DFT results

Within DD-RSH-CAM, BaZrF6 (#225) is found to have a calculated minimum direct band gap of 13.86 eV.

BaSr2Zn3O6 (#5) (at 1.5 GPa) was studied in HSE, where its calculated minimum direct band gap equals 3.908 eV.

LuScB2O6 (#148) (-0.5% uniaxial strain along [0001]) was studied in mBJ, where its calculated minimum direct band gap equals 5.763 eV.

Within DD-r2SCANH, KCuO2 (Cmcm) is found to have a calculated minimum direct band gap of 4.635 eV.

Within HSE, wolframite-type ScTaO4 (#13) (-2% uniaxial strain along [100]) is found to have a calculated minimum direct band gap of 5.719 eV.

Pb2CaMoO6 (#12) (on the lattice of Ba2CaMoO6) was studied in HSE, where its calculated minimum direct band gap equals 2.771 eV.

Sc2YAlO6 (R-3) was studied in r2SCAN+rVV10, where its calculated minimum direct band gap equals 5.009 eV.

Y2Se3 (#166) (on the lattice of Sc2Se3) was studied in TPSSh, where its calculated minimum direct band gap equals 2.316 eV.

SbAsO4 (#88) was studied in DD-r2SCANH, where its calculated minimum direct band gap equals 4.208 eV.

Within DFT-LDA, Tl2MgF4 (I4/mmm) is found to have a calculated minimum direct band gap of 3.321 eV.

Li3NbO4 (#139) (+0.75% biaxial strain in the (110) plane) was studied in r²SCAN, where its calculated minimum direct band gap equals 1.660 eV.

Within DFT-LDA, NaBiHf2O6 (#44) is found to have a calculated minimum direct band gap of 3.483 eV.

SrCa4CdSe6 (#12) (-1.2% biaxial strain in the (010) plane) was studied in DFT-LDA, where its calculated minimum direct band gap equals 1.718 eV.

Within GW (G0W0@r2SCAN), Sc2AlN3 (I4/mmm) (+2.25% uniaxial strain along [001]) is found to have a calculated minimum direct band gap of 1.591 eV.

Within GGA-PBEsol, hafnon (HfSiO4) (+3% shear strain between [110] and [001]) is found to have a calculated minimum direct band gap of 5.737 eV.

Within r2SCAN+D3(BJ)-ATM, ScY2AlO6 (C2/m) is found to have a calculated minimum direct band gap of 4.860 eV.

Experimentally, SiO2 (P42/mnm) has an optical gap of 8.75 eV (single crystal, 290 K, optical absorption threshold). Within DD-r2SCANH, SiO2 (#72) is found to have a calculated minimum direct band gap of 10.52 eV.

Sn3O4 (#14) (+1% uniaxial strain along [001]) was studied in rVV10, where its calculated minimum direct band gap equals 2.336 eV.

Within TASK, As4S5 (P21/m) (at 2 GPa) is found to have a calculated minimum direct band gap of 2.554 eV.

Ba2CaB2O6 (#166) was studied in mBJ, where its calculated minimum direct band gap equals 6.147 eV.

Within HSE, AgCd2InSe4 (#8) is found to have a calculated minimum direct band gap of 0.737 eV and a directional harmonic mean hole mass ⟨1/m_h*⟩⁻¹ of 0.303 m_0.

As measured, unstrained Y2O3 (Ia-3) has an optical gap of 5.61 eV (polycrystal, Tauc analysis of the UV absorption edge). A-type Y2O3 (+5.4% shear strain between [0001] and [11-20]) was studied in sX-LDA, where its calculated minimum direct band gap equals 5.610 eV.

In experiments on unstrained C (diamond, Fd-3m), the smallest direct gap is 7.4 eV (single crystal, 300 K, type IIa, optical). Within HSE, C (Fd-3m) (-1.2% uniaxial strain along [111]) is found to have a calculated minimum direct band gap of 6.897 eV.

Within HSE, MgCdHg2Te4 (P3m1) is found to have a calculated minimum direct band gap of 0.785 eV.

Within DFT-LDA, InGaSeTe (#156) (-1.5% biaxial strain in the (0001) plane, other dimensions held) (remark: doubtful: the gap is so narrow that the bands may be crossed or inverted) is found to have a calculated minimum direct band gap of 0.139 eV.

Measurements on unstrained ZnS (4H, P63mc) find a band gap of 3.85 eV. Within HSE, 4H-ZnS (#186) (+2.4% uniaxial strain along [11-20], other dimensions held) is found to have a calculated minimum direct band gap of 3.291 eV.

KBr2 (C2/m) was studied in HSE, where its calculated minimum direct band gap equals 3.434 eV.

Cd2Zn3Se3Te2 (#160) (-0.5% biaxial strain in the (11-20) plane) was studied in HISS+SOC, where its calculated minimum direct band gap equals 0.970 eV, its E_strained − E_unstrained equals 0.430 meV/atom and its ⟨σ_∥⟩ (tension positive) equals -0.504 GPa.

Experiment gives Ga4PAs3 (alloy, F-43m) a band gap of 1.72 eV (film, photoluminescence). Ga4PAs3 (P-4m2) was studied in MN12-SX, where its calculated minimum direct band gap equals 1.564 eV.

Within HSE, Sc2PbSnO6 (#146) (+3% biaxial strain in the (0001) plane, other dimensions held) is found to have a calculated minimum direct band gap of 3.485 eV, an E_strained − E_unstrained of 27.51 meV/atom and a ⟨σ_∥⟩ (tension positive) of 10.61 GPa.

Within DFT-LDA, YBrCl2 (P1) is found to have a calculated minimum direct band gap of 4.123 eV.

Within HSE, KMgN3O6 (#146) is found to have a calculated minimum direct band gap of 4.599 eV.